First-principles data

With DFT (PBE), we obtain for a neutral Sn vacancy in SnGe5Si2 in P3m1 (32-atom cell) a density of states N(E) averaged over approximately EF ± 0.4 eV of 0.234 states/eV per atom.
With PET-OMAD-S (machine-learned potential), we obtain for a (1 0 1) slab of TlSe in I4/mcm (10.3 Å film) a surface energy of 0.33 J/m^2.
With DFT (LDA), we obtain for Zr3NbC4 in R-3m (remark: doubtful: it includes the strain energy of another functional's geometry) an E_form of -0.91 eV/atom.
With DFT (r2SCAN), we obtain for chi-WCo3 a magnetization M of 0.43 μB per atom.
Calculations on a sheet of 1T-HfS2 in P-3m1 (1 layer) with PBE+D3(BJ) yield an IP of 6.33 eV.
Calculations on a (0 1 0) slab of Ru2PAs in Pmc21 (13.0 Å film) with DFT (PBE) yield an E_vac − EF of 4.16 eV.
Calculations on a (0 0 1) slab of HfTi2N3 in Immm (9.2 Å film) with DFT (PBE) yield a computed bandgap energy of 0.00 eV.
Calculations on a (1 1 0) slab of MnCoAl2 in P4/mmm (4.0 Å film) with PET-OMat-S (machine-learned potential) yield a surface energy of 1.91 J/m^2.
With DFT (PBE), we obtain for C substituting for N (site 3 of 4) in Zn2SnGeN4 in Pc (6.25% C) a total spin moment ms of the cell of 0.979 Bohr magnetons and a maximum spin magnetic moment on a single atom of 0.231 Bohr magnetons.
Calculations on a (0 0 1) slab of Nb5Te4 in I4/m (5.4 Å film) with DFT (PBE) yield an E_vac − EF of 4.02 eV.
Calculations on Hg substituting for In (site 2 of 2) in In5GaN6 in P31m (1 in 15) with hybrid DFT (HSE06) yield a computed largest spacing between adjacent energy levels near the Fermi level of 0.734 eV and a computed occupied-unoccupied gap of 0.000 eV.
Calculations on a sheet of α-GeSe in Pnma (3 layers) with SCAN yield an E_vac − E_CBM of 3.68 eV. As measured, GeSe (Pnma) has an electron affinity of 4.27 eV (ionisation energy less the band gap).
Calculations on W2Co2BP in Pmn21 with DFT (PBE) (remark: doubtful: it includes the strain energy of another functional's geometry) yield an E_form of -0.41 eV/atom.
With DFT (PBEsol), we obtain for a (1 1 0) slab of ZrTiN2 in P4/mmm (4.4 Å film) a density of states N(E) averaged over approximately EF ± 0.2 eV of 0.529 states/eV per atom.
Calculations on Ga2SeS in Pmn21 with DFT (LDA) (remark: doubtful: it includes the strain energy of another functional's geometry) yield an E_form of -0.59 eV/atom.
With DFT (PBEsol), we obtain for a (1 0 0) slab of t-ZrO2 (7.2 Å film) an average nearest-neighbour interatomic distance of 2.008 Å, a z_max − z_min of the slab's atomic positions of 5.672 Å and a minimum interatomic distance of 1.990 Å.
Calculations on Sc_{Y} in tetragonal YC2 in I4/mmm (1 in 8) with DFT (PBEsol) yield a density of states N(E) averaged over approximately EF ± 0.4 eV of 0.264 states/eV per atom.
With DFT (PBEsol), we obtain for a (1 1 0) slab of GaB2As3 in Cmc21 (10.7 Å film) an IP of 4.85 eV.
With MACE-MPA-0 (machine-learned potential), we obtain for FeCoB2 in I-4m2 a C44 of 196.4 GPa.
Calculations on a (11-20) slab of Cd2HgS2Te in P3m1 (6.4 Å film) with PET-OMAD-S (machine-learned potential) yield a surface energy of 0.28 J/m^2.
Calculations on Sb substituting for Ge (site 1 of 2) in HfZrGe2O8 in I-4m2 (1 in 6) with SevenNet-l3i5+D3(BJ) (machine-learned potential) yield a ΔE_sub of 2.59 eV.
With PBE+SOC, we obtain for Te_{Sb} (site 1 of 2) in In3PSb2 in P3m1 (1 in 8) a ΔE_sub of -0.15 eV.
Calculations on a (1 1 0) slab of CeAlSi in I41md (4.4 Å film) with PET-OMat-S (machine-learned potential) yield a surface energy of 0.94 J/m^2.
Calculations on a neutral Si vacancy (site 2 of 4) in SnSi4C5 in P3m1 (40-atom cell) with DFT (PBEsol) yield a mean outward relaxation of the nearest neighbours around the defect of 0.258 Å and a largest displacement of a host atom of 0.308 Å.
Calculations on V_{Nb}[0] (4-fold site) in Nb5Ge3 in Fmmm (32-atom cell, Nb-rich) with DFT (LDA) yield a formation energy E_f of 2.07 eV.
With r²SCAN+D4+SOC, we obtain for a (11-20) slab of HgMgTe2 in R3m (9.2 Å film) (remark: doubtful: it includes the strain energy of another functional's geometry) a surface energy of 0.33 J/m^2.
With DFT (PBE), we obtain for a (0001) slab of β-Si3N4 (4.4 Å film) an E_vac − E_CBM of 4.59 eV. In the lab, Si3N4 (amorphous) shows an electron affinity of 2 eV.
With optB88-vdW, we obtain for a sheet of TiPBr in Pmmn (2 layers) an E_vac − EF of 5.73 eV.
With HSE03, we obtain for Al2In2P2AsSb in Pmm2 (remark: doubtful: it includes the strain energy of another functional's geometry) a mixing energy relative to In4P2AsSb and Al4P2AsSb in the Pmm2 structure of 10.29 meV atom⁻¹.
Calculations on V_{Zn}[0] in NaZnAs in P4/nmm (under +2.25% of biaxial strain in the (001) plane, 24-atom cell) with DFT (LDA) (remark: doubtful) yield a total spin moment ms of the cell of 0.242 Bohr magnetons and a maximum spin magnetic moment on a single atom of 0.016 Bohr magnetons.
Calculations on AgInSe2 in P3m1 with DFT (PBEsol) yield an a-axis lattice constant of 4.288 Å, a lattice parameter c of 6.927 Å, a D_calc of 5.730 g/cm³, an average nearest-neighbour interatomic distance of 2.578 Å and a minimum interatomic distance of 2.530 Å. Measurements on AgInSe2 (chalcopyrite, I-42d) find a density of 5.81 g/cm³ (X-ray).
Calculations on O_{i}[0] in NiO in R-3m (28-atom cell, O-rich) with DFT (PBEsol) yield a formation energy E_f of 1.53 eV.